Experimentally, unstrained Si3N4 (amorphous) has a band gap of 5.0 eV (stoichiometric). We ran mBJ on β-Si3N4 (P63/m) (+0.75% uniaxial strain along [0001]) and found that its calculated band gap is 5.56 eV.
When Mg0.5Zn0.5O (alloy) is measured, the band gap is 4.5 eV (film, metastable solid solution). When ordered Mg<sub>0.5</sub>Zn<sub>0.5</sub>O (No. 156) ((0001) plane strained biaxially by +2.4%, remaining dimensions unchanged) is calculated with HSE06@PBE, the calculated band gap is 3.31 eV.
When Mg3Zn5O8 (Pm) is calculated with PBE0@PBE, the calculated band gap is 4.01 eV.
As measured, MoS1.5Se0.5 (alloy, P63/mmc) has an optical gap of 1.79 eV (1 layer, photoluminescence). When ordered MoS<sub>1.5</sub>Se<sub>0.5</sub> (No. 164) is calculated with GFN1-xTB (tight binding) (remark: doubtful: it relaxed to a cell whose proportions differ from the given one's by over 8%), the calculated band gap is 0.81 eV.
In the lab, unstrained HfO2 (phase not stated) shows a band gap of 5.8 eV. When HfO2 (P42/nmc) (+1% uniaxial strain along [001]) is calculated with DFT (LDA), the calculated band gap is 4.48 eV.
When NiCr<sub>3</sub>As<sub>4</sub> (No. 164) is calculated with DFT (r2SCAN), the calculated band gap is 0.00 eV.
We ran DFT (LDA) on AlIn<sub>3</sub>P<sub>3</sub>As (No. 156) (uniaxial strain ∥ [0001]: +0.75%) and found that its calculated band gap is 0.34 eV.
When ScGe<sub>2</sub>SbS<sub>5</sub> (No. 156) is calculated with DFT (LDA), the calculated band gap is 0.76 eV.
When Al<sub>2</sub>GaInS<sub>6</sub> (No. 146) is calculated with PBE+SOC, the calculated band gap is 1.28 eV.
We ran DFT (PBEsol) on V<sub>4</sub>CN<sub>3</sub> (No. 156) and found that its calculated band gap is 0.00 eV.
When a 2D sheet of GaTe is calculated with DFT (PBEsol), the calculated band gap is 1.52 eV.
When Ga0.75Al0.25N (alloy, P63mc) is measured, the band gap is 3.95 eV (film, 106 nm, 300 K, spectroscopic ellipsometry). We ran DFT (PBEsol) on ordered Ga<sub>0.75</sub>Al<sub>0.25</sub>N (No. 156) and found that its calculated band gap is 2.15 eV.